Simulation summary

| Formula | Symmetry | System | Method | Remark | Result | observed |
|---|---|---|---|---|---|---|
| trigonal NbMoSi₂C₄ | No. 156 | - | HSE03 | - | mean density of states in a window of roughly ±0.4 eV centred on EF 0.366 states/eV per atom | - |
| AgTl₂VCl₆ (silver thallium vanadium chloride) | - | (101̄0) surface slab, ~12 Å thick, indexed on the ordered crystal's axes, outermost Cl replaced by I | DFT-HSE06 | - | ionisation energy 6.42 eV | - |
| CaPt2 | P63/mmc | neutral Ca-on-Pt antisite (site 1 of 2), 36-atom cell, Pt-rich | DFT-PBEsol | - | energy of formation 2.98 eV | - |
| In2GaAlTe4 | C2 | (100) surface, 17.6 Å film | vdW-DF2 | - | CBM depth below vacuum 4.39 eV | - |
| rhombohedral Mg₄PdAu₂ intermetallic | No. 166 | (0001) surface plane, 7.3 Å thick layer | r2SCAN+SOC | - | theoretical bandgap 0.00 eV | - |
| CaYSe2F | P4/nmm | - | PET-MAD-S 1.6 (machine-learned potential) | - | C11 112.9 GPa; C12 36.46 GPa; C13 38.30 GPa; C33 87.75 GPa; C44 -2.32 GPa | - |
| monoclinic FrCuAs (francium copper arsenide) | No. 12 | (010) surface plane, 4.1 Å thick layer | DFT-HSE06 | doubtful | theoretical bandgap 0.37 eV | - |
| tetragonal La₂Sb (lanthanum antimonide) | No. 129 | (101) surface plane, 4.1 Å thick layer | HSE03 | - | theoretical bandgap 0.00 eV | bulk La2Sb (I4/mmm): band gap 0 eV (a metal, no gap) |
| tetragonal ordered In₀.₇₅Ga₀.₂₅P | No. 121 | neutral copper interstitial defect, 32-atom supercell, referenced to the pure elements | DFT (LDA) | doubtful: it includes the strain energy of another functional's geometry | energy of formation 1.75 eV | - |
| tetragonal Co₂Ni intermetallic | No. 139 | (110) surface plane, 6.9 Å thick layer | PBEsol+DMFT | - | theoretical bandgap 0.00 eV | - |
| Ga3Al2As4Sb | C2 | - | DFT-r2SCAN | - | average volume per atom 24.0 Å^3/atom | - |
| CaYPt2 | P4/mmm | - | DFT-PBEsol | - | mean density of states in a window of roughly ±0.2 eV centred on EF 0.406 states/eV per atom; mean Fermi velocity ⟨vF⟩ 7.746 10⁵ m/s; modulus of rigidity (Hill average) 38.32 GPa; modulus of elasticity (Hill average) 100.8 GPa; C11 138.5 GPa; C12 72.31 GPa | - |
| trigonal Fe₂Te (iron telluride) | No. 164 | indium-on-iron substitution (10-fold site), on 1 of 16 sublattice sites | rVV10 | - | mean density of states in a window of roughly ±0.4 eV centred on EF 0.953 states/eV per atom; spin polarisation near the Fermi level -14.45 %; total magnetization of the cell 29.36 μB; highest spin moment of any atom 2.397 μB | - |
| kotulskite (PdTe) | P63/mmc | (11-20) surface, 6.2 Å film | vdW-DF3-opt1 | - | E_vac − EF 4.87 eV | - |
| Pd8Te7Cl | Cm | close pair | DFT (LDA) | - | mean density of states in a window of roughly ±0.4 eV centred on EF 0.536 states/eV per atom | - |
| monoclinic BeZnHg₃Te₅ (beryllium zinc mercury telluride) | No. 6 | - | WC | doubtful: it includes the strain energy of another functional's geometry | formation energy per atom -0.16 eV per atom | - |